| crystal | space group | system | functional | remark | result | observed |
|---|---|---|---|---|---|---|
| Sr3V2O8 | R-3m | Ir_Sr (10-fold site), 1-in-6 replacement | BLYP | - | net spin moment of the cell 3 μB | - |
| PtPd2In | P4/mmm | neutral Va_In, simulation box of 32 atoms | DFT-r2SCAN | - | mean outward shift of the defect site's first shell of neighbours -0.032 Å; largest shift of a host atom 0.046 Å | - |
| V2Ir9Ni | P4/mmm | neutral Ni vacancy, 48-atom cell, from the pure elements | PET-OMat-S (machine-learned potential) | - | formation energy 1.6 eV | - |
| AgS2 | Fmmm | Hg_Ag, 1-in-10 replacement | rVV10 | - | density of states within about 0.4 eV of the Fermi level 0.246 states/eV per atom | - |
| Nb2V3Al | P6_3/mmc | - | DFT-PBEsol | - | lowest optical phonon at the zone centre (negative if imaginary) 100.2 cm⁻¹ | - |
| Ti2Ta2Co | I4/mmm | neutral Va_Ta, simulation box of 25 atoms | DFT-r2SCAN | - | density of states within about 0.4 eV of the Fermi level 0.954 states/eV per atom; spin polarisation near the Fermi level 9.96 %; net spin moment of the cell 2.666 μB; largest spin moment on one atom 1.398 μB | - |
| TiAg4 | Immm | - | DFT-PBEsol | doubtful: it relaxed to a cell whose proportions differ from the given one's by over 8% | density of states within about 0.4 eV of the Fermi level 0.555 states/eV per atom; shear modulus (Hill average) 43.03 GPa; Young's modulus (Hill average) 115.9 GPa; Poisson's ratio (Hill average) 0.347; longitudinal speed of sound in a polycrystal 4.355 km/s; transverse speed of sound in a polycrystal 2.107 km/s | - |
| CuTa2O6 | Imm2 | Nb_Ta, 1-in-8 replacement | r2SCAN0 | - | calculated widest gap near the Fermi level 4.647 eV; calculated gap between filled and empty levels 4.647 eV; net spin moment of the cell 4 μB; largest spin moment on one atom 0.800 μB | undoped CuTa2O6 (phase not stated): band gap 2.4 eV (approximate) |
| Sc3As2S | C2/m | - | DFT-HSE06 | - | volume 19 Å³ per atom | - |
| MnCo2Ge | Fm-3m | As_Mn, dopant: As, 12.5% | DFT-PBEsol | - | density of states within about 0.4 eV of the Fermi level 0.419 states/eV per atom; spin polarisation near the Fermi level 42.32 %; net spin moment of the cell 38 μB; largest spin moment on one atom 3.090 μB | - |
| Ag3AsS4 | I-42m | Sn substituting for As, 1 in 5 | DFT-HSE06 | - | calculated widest gap near the Fermi level 1.519 eV; calculated gap between filled and empty levels 0.000 eV | - |
| Mg2HfZr3N6 | C2/m | (010) face, t_film = 14.3 Å | DFT-r2SCAN | - | density of states within about 0.2 eV of the Fermi level 0.325 states/eV per atom | - |
| LaY3In2 | Pmc2_1 | (110) face, t_film = 14.0 Å | DFT-PBEsol | - | mean distance to the nearest neighbour 3.120 Å; distance between the film's outermost nuclei 12.50 Å; shortest distance between two atoms 2.980 Å | - |
| Ge3Si2C | P3m1 | (11-20) face, t_film = 3.7 Å | DFT-HSE06 | - | calculated band gap 1.0 eV | - |
| CaCu2Al | R3m | (11-20) face, t_film = 6.3 Å | DFT-r2SCAN | - | mean distance to the nearest neighbour 2.557 Å; distance between the film's outermost nuclei 4.270 Å; shortest distance between two atoms 2.397 Å | - |
| CrB-type YSi | - | - | DFT-r2SCAN | - | lattice constant a 4.288 Å; lattice constant b 10.56 Å; lattice constant c 3.839 Å | a = 4.26, b = 10.53, c = 3.83 Å (orthorhombic Cmcm, 300 K, powder XRD, on the paper's own axes) |
| YAg2Al2 | Cmme | Cd_Al (5-fold site), 1-in-12 replacement | DFT-r2SCAN | - | density of states within about 0.4 eV of the Fermi level 0.473 states/eV per atom | - |
| NaO3 | Imm2 | (010) face, t_film = 8.1 Å | DFT-r2SCAN | - | density of states within about 0.2 eV of the Fermi level 0.353 states/eV per atom | - |
| Y4AsSe3 | I4/mmm | - | DFT-PBEsol | - | density of states within about 0.4 eV of the Fermi level 0.410 states/eV per atom | - |
| HfPd3 | Pm-3m | Zr substituting for Hf, 1 in 8 | DFT-r2SCAN | - | lattice constant a 3.984 Å; mean distance from the doped site to its 12 nearest neighbours 2.822 Å; change in volume per atom 0.166 % | - |
| Au3Ge2 | P-1 | - | DFT-PBEsol | - | lattice constant a 5.297 Å; lattice constant b 5.643 Å; lattice constant c 6.734 Å; density 13.27 g/cm³; mean distance to the nearest neighbour 2.593 Å; shortest distance between two atoms 2.559 Å | - |
| Sc9ZrAl2 | P4/mmm | - | DFT-r2SCAN | - | lattice constant a 4.463 Å; lattice constant c 13.61 Å | - |
| BaRuO3 | P6_3mc | Fe_Ru, dopant: Fe, 25% | DFT-r2SCAN | - | lattice constant a 5.739 Å; lattice constant c 4.979 Å | - |
| HfPtAl | P31m | neutral Pt-on-Al antisite, 27-atom cell, from the pure elements | DFT-r2SCAN | - | formation energy -0.2 eV | - |
| Ta7NbN6 | C2/m | - | DFT-r2SCAN | - | volume 12 Å³ per atom | - |
| Hf5TiZr2O2 | I4/mmm | - | DFT-PBEsol | - | formation energy -1.1 eV per atom | - |
| LaRh3Ga2 | P6/mmm | Ca_La, 1-in-6 replacement | DFT-r2SCAN | - | lattice constant a 5.636 Å; lattice constant c 3.800 Å; mean distance from the doped site to its 20 nearest neighbours 3.381 Å; change in volume per atom -0.371 % | - |
| CoFePdNi | P2/m | - | DFT-r2SCAN | - | magnetic moment 1.5 μB per atom | Fe0.25Co0.25Ni0.25Pd0.25 (alloy, Fm-3m): saturation moment per atom 1.478 μB (magnetization isotherm at 50 K) |
| Zr3GeO | Cmcm | (100) face, t_film = 7.0 Å | DFT-r2SCAN | - | density of states within about 0.2 eV of the Fermi level 0.636 states/eV per atom | - |
| Cs2TlSb | Imm2 | (100) surface, 9.2 Å film | DFT-PBEsol | - | electron affinity 1.2 eV | - |
| AgPd4Sn | R3 | - | PET-MAD-S 1.6 (machine-learned potential) | - | transverse speed of sound in a polycrystal 1.835 km/s; elastic Debye temperature 243.4 K | - |
| CoAgCu6 | P4/mmm | neutral Co vacancy, 32-atom cell | DFT-r2SCAN | - | mean outward shift of the defect site's first shell of neighbours -0.031 Å; largest shift of a host atom 0.033 Å | - |